Computed values

Compound & Symmetry & Case & Theory & Remark & Result & experiment \\
\hline
Mn2P2S3Se3 & Cm & - & rev-vdW-DF2 & doubtful & hole effective mass (harmonic mean over directions) 1.284 m₀ & - \\
Ge3Si3N8 & C2 & - & SevenNet-l3i5 (machine-learned potential) & - & cell volume per atom 10.6 Å3/atom & - \\
Co2PtAl4 & Cm & lattice parameters set to Co2NiAl4 values & DFT-r2SCAN & - & net magnetization 0.22 μB/atom & - \\
WMoSe2Te2 & P-6m2 & -1.2% biaxial strain in the (0001) plane & DFT (LDA) & - & theoretical smallest direct gap 1.009 eV & - \\
Ba2RuNbO6 & P4/mmm & - & LAK & - & net magnetization 0.11 μB/atom & - \\
orthorhombic argentic fluoride & - & (001) biaxial strain, ε_∥ = +3%, ε_⊥ = 0 & rev-vdW-DF2 & - & theoretical band gap E_g 0.00 eV & unstrained AgF2 (alpha-AgF2, Pbca): band gap 2.2 eV (ceramic, spectroscopic ellipsometry) \\
Sn2SiGeO8 & Pmmn & - & rigid-ion Morse (force field) & - & cell volume per atom 10.4 Å3/atom & - \\
Ta3NbO10 & Amm2 & +0.8% biaxial strain in the (001) plane & DFT-PBEsol & - & cell volume per atom 17.5 Å3/atom & - \\
YAlN2 & R-3m & - & rev-vdW-DF2 & - & conduction-band effective mass 0.31 m₀ & - \\
Sr2InTaO6 & I4/m & - & DFT-r2SCAN & - & cell volume per atom 13.5 Å3/atom & volume 13.68 Å³/atom (diffraction) \\
SnPbZrNbO6 & Imm2 & uniaxial strain ε = +3% along [100] & DFT-r2SCAN & - & cell volume per atom 14.2 Å3/atom & - \\
SnReSe4 & P2/m & - & LDA (VWN) & - & average DOS within approximately ±0.2 eV of the Fermi level 0.829 states/eV per atom; largest atomic spin magnetic moment 0.002 μB & - \\